Calculated properties

Calculations on V2Sn3S6Se4 (P3m1) (+2% uniaxial strain along [11-20]) with r²SCAN+D3(BJ) yield a magnetic moment of 0.14 μ_B/atom.
Calculations on HfTiLiCuSn4 (Pmm2) with PET-OMat-S (machine-learned potential) (remark: without LO-TO splitting) yield an ω_max(Γ) of 427 1/cm.
Calculations on alpha-AgGaO2 (R-3m) with r²SCAN yield an a-axis length of 2.991 Å, a cell parameter along the c axis of 18.63 Å, a mass per unit volume of 7.232 g/cm³ and an average nearest-neighbor distance ⟨dNN⟩ of 2.024 Å. In the lab, it shows a = 2.989, c = 18.523 Å (3-layer polytype, powder XRD).
With DD-RSH-CAM, we obtain for C6H4BrNO (P21) (at 1 GPa) a calculated bandgap of 3.83 eV.
With MACE-MPA-0 (machine-learned potential), we obtain for YbFeIn2 (Cmcm) a formation energy of -0.12 eV atom⁻¹.
Calculations on SrCaAu2Si2 (P-3m1) with PET-OMat-S (machine-learned potential) yield a bulk elastic modulus of 61 GPa.
Calculations on Ru2VO6 (Cmmm) with GGA-PBEsol yield a density of electronic states g(E) within roughly 0.4 eV on either side of the Fermi level of 0.549 states/eV per atom, a Voigt–Reuss–Hill shear modulus of 102.2 GPa, a Young's modulus (Voigt–Reuss–Hill average) of 272.9 GPa, a relative energy E_rel (reference: P42/mnm ordering) of 1.376 meV/atom, a Poisson's ratio (Voigt–Reuss–Hill average) of 0.335 and a polycrystalline longitudinal elastic wave velocity vl of 8.008 km s⁻¹.
Calculations on β-TeO2 with MACE-MPA-0+D3(BJ) (machine-learned potential) yield a volume per atom of 15.7 Å³/atom. When TeO2 (Pbca) is measured, the volume is 15.36 Å³/atom (diffraction).